We ran PET-MAD-S 1.6 (machine-learned potential) on In2CTe in R3m and found that its elastic stiffness coefficient c44 is 15.46 GPa.
We ran r2SCAN on a (11-20)-oriented surface of hexagonal-diamond germanium (6.0 Å film with H-terminated surfaces) and found that its slab thickness between the outermost non-H nuclei is 3.919 Å and its d_min (non-H atoms only) is 2.434 Å.
We ran HSE06+D3(BJ) on the mercury zinc sulfide HgZnS2 in Cm and found that its theoretical widest DOS gap near the Fermi level EF is 1.570 eV and its theoretical occupied-unoccupied gap is 1.570 eV.
We ran PBE on the (100) surface of TaPtSi2 in Pmn21 (5.2 Å film) and found that its work function Φ is 4.70 eV.
We ran rev-vdW-DF2 on tungsten difluoride dioxide (WO2F2) in Pmc2_1 and found that its unit-cell parameter a is 6.521 Å, its unit-cell edge length b is 3.886 Å, its lattice parameter c is 7.703 Å, its calculated density is 4.318 g/cm^3 and its average interlayer spacing is 6.521 Å.
When a (10-10)-oriented surface of Pb4S3Se in R-3m (3.7-Å-thick slab) is calculated with revPBE (remark: doubtful: it includes the strain energy of another functional's geometry), the surface energy is 0.36 J/m^2.
When SnSiGe2 in P-4m2 is calculated with PBE+SOC (remark: doubtful: it includes the strain energy of another functional's geometry), the mixing enthalpy with respect to F-43m SiGe and F-43m SnGe is 47.68 meV atom⁻¹.
We ran PBE+D3(BJ) on Li3PSe2S2 in Fmm2 and found that its average volume per atom is 20.1 Å^3/atom.
We ran PBEsol on the (001) surface of rock-salt LaS in Fm-3m (8.7 Å film) and found that its nearest-neighbor distance averaged over all atoms is 2.822 Å, its separation of the film's two opposite outermost atomic planes is 6.038 Å and its minimum interatomic distance is 2.734 Å.
We ran PBE on a (1 0 0)-oriented surface of AgCuAs2S2 in Pmn2_1 (7.8-Å-thick slab) and found that its ionization potential (IP) is 5.07 eV.
When neutral La_Al in intermetallic MgLaAuAl in F-43m (supercell size: 32 atoms) is calculated with PBE, the density of states within about 0.4 eV of the Fermi energy is 0.512 states/eV per atom.
When a (0001)-oriented surface of corundum-type rhodium sesquioxide (9.4-Å-thick slab) is calculated with revPBE (remark: doubtful: it includes the strain energy of another functional's geometry), the surface energy is 0.96 J/m^2.
When a (0 0 1)-oriented surface of intermetallic Mg2Ag in I4/mmm (15.1-Å-thick slab) is calculated with PBEsol (remark: doubtful: the k-mesh, or the interpolation on it, may be too coarse), the work function Φ is 3.37 eV.
When a (1 1 0)-oriented surface of indium(III) antimonide (InSb) (11.7-Å-thick slab) is calculated with PBE, the nearest-neighbor distance averaged over all atoms is 2.861 Å, the separation of the film's two opposite outermost atomic planes is 9.940 Å and the minimum interatomic distance is 2.842 Å.
Experiment gives bulk AgO4I (I41/a) a band gap of 1.69 eV (direct). When a (1 0 0)-oriented surface of AgO4I in I-42m (7.8-Å-thick slab) is calculated with HSE06, the theoretical bandgap is 1.49 eV.
When Pt (Fm-3m) is measured, a = 3.924 Å (fcc, 298 K) and the density is 21.4 g/cm³ (cubic). We ran PBE on platinum (Pt) and found that its unit-cell parameter a is 3.968 Å, its calculated density is 20.75 g/cm^3, its nearest-neighbor distance averaged over all atoms is 2.805 Å and its minimum interatomic distance is 2.805 Å.
When the (110) surface of Hf2CN in P4/mmm (9.1 Å film) is calculated with AM05, the work function Φ is 2.89 eV.
When a 2D sheet of tungsten diselenide (WSe2) is calculated with WC, the ionization potential (IP) is 5.30 eV.
Experiment gives CoGa3 (P42/mnm) a volume of 15.64 Å³/atom (diffraction). When intermetallic CoGa3 in P4_2/mnm is calculated with PBE, the average volume per atom is 16.0 Å^3/atom.
We ran MACE-MPA-0+D3(BJ) (machine-learned potential) on O_N (site 4 of 6) in Al3B5N8 in Cm (1 of 16 replaced) and found that its ΔE_sub is -1.92 eV.
When a (1 1 1)-oriented surface of silicon (Si) (6.3 Å film with H-terminated surfaces) is calculated with PBE, the electron affinity χ is 3.47 eV.
When a sheet of SnGeSeTe in Pmc21 (1 layer) is calculated with rev-vdW-DF2, the cleaving energy is 0.50 J/m^2.
When N_O (4-fold site) in barium zirconium lead oxide Ba2ZrPbO6 in I4/m (16.7% N doping) is calculated with HSE06 (remark: doubtful), the theoretical widest DOS gap near the Fermi level EF is 0.865 eV.
When a neutral C interstitial in YSi2 in P6/mmm (24-atom cell, Y-rich) is calculated with PET-MAD-S 1.6 (machine-learned potential), the E_form is 1.60 eV.